Task: estimate the DD-RSH-CAM result for InAlP2 (P3m1) ((0001)-plane biaxial strain: -1.5%).
Answer: theoretical lowest direct bandgap 2.364 eV
When In0.5Al0.5P (zincblende random alloy, F-43m) is measured, the smallest direct gap is 2.6 eV (film, low-temperature optical absorption).

Task: estimate the HSE06 result for FeCr2S4 (C2/m) (-0.8% biaxial strain in the (001) plane).
Answer: density of states within about 0.2 eV of the Fermi energy 0.208 states/eV per atom, energy difference ΔE with respect to the unstrained lattice 1.178 meV atom⁻¹ and mean in-plane stress (negative in compression) -1.872 GPa

Task: estimate the PBEsol on HSE06 bands + SOC result for HfAuIn (F-43m) (remark: doubtful).
Answer: hole mobility at 300 K averaged over x, y and z 87.50 cm²/(V s)

Task: estimate the GLLB-SC result for Na2HgO2 (I4/mmm).
Answer: theoretical lowest direct bandgap 4.129 eV

Task: estimate the MACE-MPA-0+D3(BJ) (machine-learned potential) result for Ba2Sb2O5 (P2_1/c).
Answer: G_H 28.26 GPa, VRH Young's modulus 73.76 GPa, ω_max(Γ) of the simulation cell 623.3 cm-1, Poisson's ratio (Voigt–Reuss–Hill average) 0.305, speed of sound (longitudinal, polycrystalline) 4.047 km/s and transverse sound velocity v_t of the polycrystalline aggregate 2.143 km/s

Q: What does r2SCAN+D4 give for In3AlAs2Bi2 (P3m1) (remark: doubtful: it includes the strain energy of another functional's geometry)?
A: The formation enthalpy is -0.16 eV per atom.

Task: estimate the HSE06 result for BaHBrCl (Pm) (under 1 GPa).
Answer: cell length a 5.277 angstrom, unit cell dimension b 5.328 angstrom, cell parameter along the c axis 7.516 angstrom, ρ 3.988 g cm⁻³, mean nearest-neighbour (NN) spacing 2.489 angstrom and distance from bromine to the closest atom in its first coordination shell 2.864 angstrom

Q: What does PET-OMat-S (machine-learned potential) give for Sn4S7Te (R3m)?
A: The elastic stiffness c44 is 20.60 GPa, the Poisson's ratio (Voigt–Reuss–Hill average) is 0.228, the speed of sound (longitudinal, polycrystalline) is 3.857 km/s, the transverse sound velocity v_t of the polycrystalline aggregate is 2.291 km/s and the θ_D from the mean sound velocity is 256.5 K.

Task: estimate the PBEsol result for LiTaRuSi (F-43m).
Answer: theoretical band gap 0.51 eV

Task: estimate the rVV10 result for Ca2AuZn3 (R-3m).
Answer: density of states within about 0.2 eV of the Fermi energy 0.550 states/eV per atom

Q: What does SG4 give for Ca2Au2AsP (P3m1) (shear strain of +5.4% between the [0001] and [11-20] directions)?
A: The energy difference ΔE with respect to the unstrained lattice is 5.788 meV atom⁻¹ and the shear stress component is 1.643 GPa.

Q: What does r²SCAN give for SrCaAuAl (Amm2) (on the lattice of SrCaAuZn)?
A: The electron-phonon coupling constant λ is 0.497 and the electronic MFP λ_e (T = 300 K) is 4.663 nm.

Q: What does PBEsol give for Hf4CoZn (P4/mmm)?
A: The cell volume per atom is 18.0 Å^3/atom.

Q: What does r²SCAN give for Y2FeZnC (P4/mmm) (+3.6% axial strain in the [110] direction)?
A: The cell length a is 5.001 angstrom, the cell parameter along the c axis is 3.628 angstrom, the ρ is 5.700 g cm⁻³, the mean nearest-neighbour (NN) spacing is 2.344 angstrom, the distance from iron to the closest atom in its first coordination shell is 1.814 angstrom and the d_max from Fe to its first coordination shell is 1.814 angstrom.

Task: estimate the HSE06 result for Hf3Sc3Ru4Ga2 (I4/mmm).
Answer: formation enthalpy -0.85 eV per atom

Q: What does LDA give for Sn2GePb5 (P3m1)?
A: The cell volume per atom is 35.5 Å^3/atom.

Task: estimate the rev-vdW-DF2 result for KIrSe2 (R3m).
Answer: elastic stiffness c13 33.81 GPa, elastic stiffness c33 74.64 GPa, elastic stiffness c44 25.73 GPa, Poisson's ratio (Voigt–Reuss–Hill average) 0.275, speed of sound (longitudinal, polycrystalline) 3.826 km/s and transverse sound velocity v_t of the polycrystalline aggregate 2.131 km/s

Q: What does r²SCAN give for PdSnSb (F-43m) (at the lattice parameters of NiSnSb)?
A: The theoretical band gap is 0.00 eV.

Task: estimate the LDA result for Hf3MoC2Si2 (P3m1) (remark: doubtful: it includes the strain energy of another functional's geometry).
Answer: formation enthalpy -0.72 eV per atom

Q: What does MS2 give for RuPt2Zn (I-4m2)?
A: The formation enthalpy is -0.13 eV per atom.

Task: estimate the PET-MAD-S 1.6 (machine-learned potential) result for Zr2CoSi2 (C2/m) (-0.8% uniaxial strain along [010]) (remark: without LO-TO splitting).
Answer: ω_max(Γ) 415 cm-1

Q: What does MACE-MPA-0 (machine-learned potential) give for LaSnN (P4/nmm)?
A: The bulk modulus B_0 is 39 GPa.

Task: estimate the r2SCAN-L result for VSiC2 (R3m) (remark: doubtful: it includes the strain energy of another functional's geometry).
Answer: formation enthalpy -0.01 eV per atom

Q: What does HSE06 give for ZnSiAs2 (zinc silicon arsenide) (R3m)?
A: The cell volume per atom is 22.0 Å^3/atom.